{"formula": "B1 hafnium(IV) carbide", "xc": "GGA-PBEsol", "cell parameter a [angstrom]": 4.609, "density ρ [g/cc]": 12.92, "average nearest-neighbor distance ⟨dNN⟩ [angstrom]": 2.305, "average bond length from Hf to its 6 closest atoms [angstrom]": 2.305, "experimental value": "a = 4.64 Å (powder, X-ray diffraction), density = 12.67 g/cm³ (fcc)"}
{"formula": "gallium mononitride (GaN)", "xc": "GGA-PBEsol", "cell parameter a [angstrom]": 3.183, "length of lattice vector c [angstrom]": 5.186, "density ρ [g/cc]": 6.112, "average nearest-neighbor distance ⟨dNN⟩ [angstrom]": 1.946, "minimum first-shell distance around N [angstrom]": 1.946, "longest N–neighbour distance in the first coordination sphere [angstrom]": 1.953, "experimental value": "a = 3.189, c = 5.186 Å (wurtzite, quoted experimental value), density = 6.1 g/cm³ (hexagonal, 293 K)"}
{"formula": "NaCl-type calcium monoselenide", "case": "at 6 GPa", "xc": "GGA-PBEsol", "cell parameter a [angstrom]": 5.681, "density ρ [g/cc]": 4.314, "average nearest-neighbor distance ⟨dNN⟩ [angstrom]": 2.840, "minimum first-shell distance around Se [angstrom]": 2.840, "longest Se–neighbour distance in the first coordination sphere [angstrom]": 2.840, "ΔV/V0 [%]": -9.015, "experimental value": "CaSe (Fm-3m) at ambient pressure: density = 3.806 g/cm³; CaSe (rocksalt, Fm-3m) at ambient pressure: a = 5.91 Å"}
{"formula": "C15 SrIr₂", "xc": "GGA-PBEsol", "cell parameter a [angstrom]": 7.648, "density ρ [g/cc]": 14.02, "average nearest-neighbor distance ⟨dNN⟩ [angstrom]": 2.859, "experimental value": "a = 7.7 Å (C15)"}
{"formula": "alpha-dilithium oxide", "case": "+2.4% biaxial strain in the (111) plane", "xc": "GGA-PBEsol", "cell parameter a [angstrom]": 4.640, "density ρ [g/cc]": 1.988, "average nearest-neighbor distance ⟨dNN⟩ [angstrom]": 1.963, "minimum first-shell distance around O [angstrom]": 1.963, "longest O–neighbour distance in the first coordination sphere [angstrom]": 2.024, "strain perpendicular to the (111) plane [%]": -1.268, "experimental value": "unstrained Li2O (CaF2 type, Fm-3m): density = 2.013 g/cm³; unstrained Li2O (antifluorite, Fm-3m): a = 4.628 Å"}
{"formula": "LaH3", "sg": "Fm-3m", "xc": "r²SCAN", "cell parameter a [angstrom]": 5.572, "density ρ [g/cc]": 5.448, "average nearest-neighbor distance ⟨dNN⟩ [angstrom]": 2.413, "experimental value": "a = 5.604 Å (face-centred cubic), density = 5.14 g/cm³ (powder)"}
{"formula": "tetragonal cadmium diarsenide (CdAs₂)", "sg": "I4₁22, #98", "xc": "GGA-PBEsol", "cell parameter a [angstrom]": 7.957, "length of lattice vector c [angstrom]": 4.674, "density ρ [g/cc]": 5.886, "average nearest-neighbor distance ⟨dNN⟩ [angstrom]": 2.533, "minimum first-shell distance around As [angstrom]": 2.453, "longest As–neighbour distance in the first coordination sphere [angstrom]": 2.692, "experimental value": "a = 7.95, c = 4.67 Å (powder, X-ray diffraction), density = 5.64 g/cm³ (tetragonal)"}
{"formula": "2H-carborundum", "case": "+3% biaxial strain in the (0001) plane", "xc": "GGA-PBEsol", "cell parameter a [angstrom]": 3.168, "length of lattice vector c [angstrom]": 5.019, "density ρ [g/cc]": 3.052, "average nearest-neighbor distance ⟨dNN⟩ [angstrom]": 1.904, "minimum first-shell distance around Si [angstrom]": 1.904, "longest Si–neighbour distance in the first coordination sphere [angstrom]": 1.927, "experimental value": "unstrained SiC (2H wurtzite, P63mc): density = 3.2 g/cm³ (single crystal, X-ray density, X-ray diffraction); unstrained SiC (α, wurtzite, P63mc): a = 3.081, c = 5.039 Å"}
{"formula": "zinc-blende boron monophosphide", "sg": "F-43m, #216", "case": "+2.4% uniaxial strain along [111]", "xc": "GGA-PBEsol", "cell parameter a [angstrom]": 4.551, "density ρ [g/cc]": 2.946, "average nearest-neighbor distance ⟨dNN⟩ [angstrom]": 1.963, "minimum first-shell distance around B [angstrom]": 1.963, "longest B–neighbour distance in the first coordination sphere [angstrom]": 1.994, "⟨ε⊥⟩ [%]": -0.208, "experimental value": "unstrained BP (cubic, F-43m): density = 2.97 g/cm³ (theoretical density); unstrained BP (sphalerite, F-43m): a = 4.538 Å (298 K, low-temperature form)"}
{"formula": "AlB2-type tantalum diboride", "sg": "P6/mmm, #191", "case": "-1% biaxial strain in the (11-20) plane", "xc": "GGA-PBEsol", "cell parameter a [angstrom]": 3.069, "length of lattice vector c [angstrom]": 3.248, "density ρ [g/cc]": 12.60, "average nearest-neighbor distance ⟨dNN⟩ [angstrom]": 1.975, "minimum first-shell distance around Ta [angstrom]": 2.399, "longest Ta–neighbour distance in the first coordination sphere [angstrom]": 2.414, "experimental value": "unstrained TaB2 (C32, P6/mmm): a = 3.09, c = 3.28 Å; unstrained TaB2 (P6/mmm): density = 12.4 g/cm³ (ceramic, bulk density)"}
{"formula": "tetragonal ScAlN₂", "sg": "P-4m2, #115", "xc": "GGA-PBEsol", "cell parameter a [angstrom]": 3.254, "length of lattice vector c [angstrom]": 4.649, "density ρ [g/cc]": 3.372, "average nearest-neighbor distance ⟨dNN⟩ [angstrom]": 1.967}
{"formula": "hcp scandium", "case": "-4.5% uniaxial strain along [0001]", "xc": "GGA-PBEsol", "cell parameter a [angstrom]": 3.308, "length of lattice vector c [angstrom]": 4.853, "density ρ [g/cc]": 3.246, "average nearest-neighbor distance ⟨dNN⟩ [angstrom]": 3.088, "minimum first-shell distance around Sc [angstrom]": 3.088, "longest Sc–neighbour distance in the first coordination sphere [angstrom]": 3.308, "experimental value": "unstrained Sc (hcp, P63/mmc): a = 3.308, c = 5.267 Å (298 K); unstrained Sc (hexagonal close packed, P63/mmc): density = 2.989 g/cm³ (298 K)"}
{"formula": "trigonal lanthanum yttriate (LaYO₃)", "sg": "P3m1, #156", "case": "at 1.5 GPa", "xc": "GGA-PBEsol", "cell parameter a [angstrom]": 3.771, "length of lattice vector c [angstrom]": 5.871, "density ρ [g/cc]": 6.335, "average nearest-neighbor distance ⟨dNN⟩ [angstrom]": 2.302, "minimum first-shell distance around Y [angstrom]": 2.198, "longest Y–neighbour distance in the first coordination sphere [angstrom]": 2.222}
{"formula": "TaNi2", "sg": "I4/mmm", "xc": "GGA-PBEsol", "cell parameter a [angstrom]": 3.135, "length of lattice vector c [angstrom]": 7.795, "density ρ [g/cc]": 12.93, "average nearest-neighbor distance ⟨dNN⟩ [angstrom]": 2.569, "minimum first-shell distance around Ta [angstrom]": 2.569, "longest Ta–neighbour distance in the first coordination sphere [angstrom]": 2.599, "experimental value": "a = 3.16, c = 7.95 Å (Cr2Al type, X-ray powder diffraction)"}
{"formula": "trigonal CaMg₂Sb₂", "sg": "P-3m1, #164", "xc": "GGA-PBEsol", "cell parameter a [angstrom]": 4.643, "length of lattice vector c [angstrom]": 7.464, "density ρ [g/cc]": 3.959, "average nearest-neighbor distance ⟨dNN⟩ [angstrom]": 2.920, "minimum first-shell distance around Sb [angstrom]": 2.843, "longest Sb–neighbour distance in the first coordination sphere [angstrom]": 3.230, "experimental value": "a = 4.649, c = 7.561 Å (polycrystal, powder X-ray diffraction), density = 3.95 g/cm³ (Al2CaSi2 type, direct density measurement)"}
{"formula": "gallium monophosphide (GaP)", "xc": "GGA-PBEsol", "cell parameter a [angstrom]": 5.437, "density ρ [g/cc]": 4.161, "average nearest-neighbor distance ⟨dNN⟩ [angstrom]": 2.354, "average bond length from P to its 4 closest atoms [angstrom]": 2.354, "experimental value": "a = 5.451 Å (cubic, 300 K), density = 4.13 g/cm³ (theoretical density)"}
{"formula": "graphite (carbon)", "sg": "P6₃/mmc, #194", "case": "+0.5% biaxial strain in the (0001) plane", "xc": "rev-vdW-DF2", "cell parameter a [angstrom]": 2.481, "length of lattice vector c [angstrom]": 6.626, "density ρ [g/cc]": 2.259, "average nearest-neighbor distance ⟨dNN⟩ [angstrom]": 1.432, "minimum first-shell distance around C [angstrom]": 1.432, "longest C–neighbour distance in the first coordination sphere [angstrom]": 1.432, "experimental value": "unstrained C (graphite, P63/mmc): a = 2.46, c = 6.67 Å, density = 2.26 g/cm³ (298 K)"}
{"formula": "delafossite CuRhO₂", "sg": "R-3m, #166", "xc": "GGA-PBEsol", "cell parameter a [angstrom]": 3.071, "length of lattice vector c [angstrom]": 16.95, "density ρ [g/cc]": 7.143, "average nearest-neighbor distance ⟨dNN⟩ [angstrom]": 1.879, "experimental value": "a = 3.08, c = 17.09 Å"}
{"formula": "trigonal YAlN₂", "sg": "P3m1, #156", "xc": "GGA-PBEsol", "cell parameter a [angstrom]": 3.459, "length of lattice vector c [angstrom]": 5.436, "density ρ [g/cc]": 4.241, "average nearest-neighbor distance ⟨dNN⟩ [angstrom]": 1.977}
{"formula": "tetragonal TiAl₂", "sg": "I4/mmm, #139", "xc": "GGA-PBEsol", "cell parameter a [angstrom]": 2.859, "length of lattice vector c [angstrom]": 11.66, "density ρ [g/cc]": 3.548, "average nearest-neighbor distance ⟨dNN⟩ [angstrom]": 2.782, "experimental value": "TiAl2 (I41/amd): density = 3.512 g/cm³ (X-ray density)"}
{"formula": "rhombohedral ZnCu", "sg": "R-3m, #166", "xc": "GGA-PBEsol", "cell parameter a [angstrom]": 4.118, "length of lattice vector c [angstrom]": 5.049, "density ρ [g/cc]": 8.661, "average nearest-neighbor distance ⟨dNN⟩ [angstrom]": 2.522, "average bond length from Zn to its 8 closest atoms [angstrom]": 2.523, "experimental value": "ZnCu (zhanghengite, Pm-3m): density = 8.32 g/cm³ (calculated from X-ray cell)"}
{"formula": "AlB2N3", "sg": "I-4m2", "case": "+0.8% biaxial strain in the (001) plane", "xc": "GGA-PBEsol", "cell parameter a [angstrom]": 2.729, "length of lattice vector c [angstrom]": 11.86, "density ρ [g/cc]": 3.407, "average nearest-neighbor distance ⟨dNN⟩ [angstrom]": 1.652, "minimum first-shell distance around B [angstrom]": 1.614, "longest B–neighbour distance in the first coordination sphere [angstrom]": 1.624}
{"formula": "tetragonal magnesium difluoride", "xc": "GGA-PBEsol", "cell parameter a [angstrom]": 4.637, "length of lattice vector c [angstrom]": 3.063, "density ρ [g/cc]": 3.142, "average nearest-neighbor distance ⟨dNN⟩ [angstrom]": 1.989, "minimum first-shell distance around Mg [angstrom]": 1.989, "longest Mg–neighbour distance in the first coordination sphere [angstrom]": 2.002, "experimental value": "a = 4.621, c = 3.052 Å (rutile), density = 3.148 g/cm³ (theoretical density)"}
{"formula": "AlN", "sg": "Fm-3m", "xc": "GGA-PBEsol", "cell parameter a [angstrom]": 4.049, "density ρ [g/cc]": 4.101, "average nearest-neighbor distance ⟨dNN⟩ [angstrom]": 2.025, "average bond length from Al to its 6 closest atoms [angstrom]": 2.025, "experimental value": "a = 4.045 Å (rock-salt (B1), X-ray powder diffraction); AlN (2H, P63mc): density = 3.26 g/cm³"}